Computed values

Formula, Symmetry, System, observed, Method, Remark, Result
PtNi, P213, -, "Ni0.5Pt0.5 (alloy, Fm-3m): ordered moment 0.28 μB (for Ni, magnetic diffuse neutron scattering)", r2SCAN meta-GGA, -, mean density of states in a window of roughly ±0.2 eV centred on E_F 0.765 states/eV per atom; spin polarization P close to the Fermi level -60.96 %; maximum local spin moment 1.025 μ_B
ZrVS3Se, Pm, -, -, rVV10, -, bulk modulus K 38 GPa
V4ZrS10, P-3m1, -, -, DFT-LDA, -, net magnetization 0.19 μB/atom
AlB2-type TaB2, P6/mmm, -, "bulk modulus 336.3 GPa (AlB2-type hexagonal, powder, equation of state from high-pressure X-ray diffraction)", r2SCAN meta-GGA, -, bulk modulus K 316 GPa
TaCo2, Fd-3m, -, -, r2SCAN meta-GGA, -, mean density of states in a window of roughly ±0.2 eV centred on E_F 0.778 states/eV per atom; spin polarization P close to the Fermi level 24.42 %; maximum local spin moment 1.502 μ_B
V2MoO8, Cmm2, "uniaxial [100] strain of +1.5%, laterally clamped", -, DD-r2SCANH, -, calculated bandgap energy 2.24 eV
SrTaH7, P21/m, external pressure of 12 GPa, -, LMBJ, doubtful, direction-averaged hole mass m_h (harmonic mean) 0.946 m_0
Ba4Sn2Bi5, P2/m, -, -, PET-OMat-S (machine-learned potential), -, bulk modulus K 29 GPa
SnGe4Se3Te2, I4mm, "(110) biaxial strain, ε = +2%", -, r2SCAN meta-GGA, -, effective mass of electrons 0.17 m_0
BaCaY2O8, Cm, -, -, r2SCAN meta-GGA, -, mean bond length between the Ba site and its 7 nearest neighbours 2.644 angstrom
orthorhombic perovskite LaCrO3, -, -, "ordered moment 2.8 μB (powder, for Cr, neutron diffraction)", r2SCAN meta-GGA, not the ground state, maximum local spin moment 2.792 μ_B
Mn4Ir3PtSn4, P-43m, parallel (FM) spin order, -, BLYP, -, atomic volume 20.8 Å^3/atom